Q: What does PET-OMat-S (machine-learned potential) give for MgLa4Ag2Zn (space group R-3m)?
A: The V/N is 28.5 A^3/atom.

Task: estimate the r²SCAN result for CaInAlF6 (space group P312).
Answer: V/N 16.8 A^3/atom

Q: What does MACE-MPA-0 (machine-learned potential) give for CsRb3Pb2Sb4 (space group Amm2)?
A: The V/N is 45.8 A^3/atom.

Task: estimate the r²SCAN result for CsTlIn2ICl3 (space group Pm).
Answer: V/N 38.3 A^3/atom

Q: What does PBEsol give for Pd5AuBi (space group P4/mmm)?
A: The V/N is 17.2 A^3/atom.

Task: estimate the MACE-MPA-0 (machine-learned potential) result for K2H4FeS2O10 (space group P-1).
Answer: V/N 12.6 A^3/atom

Task: estimate the HISS result for AgSn4 (space group Ccce).
Answer: V/N 25.4 A^3/atom

Task: estimate the r²SCAN result for chalcopyrite silver aluminum disulfide (space group I-42d) (-2% (100) biaxial strain).
Answer: V/N 20.9 A^3/atom
Experiment gives unstrained AgAlS2 (I-42d) a volume of 20.80 Å³/atom (diffraction).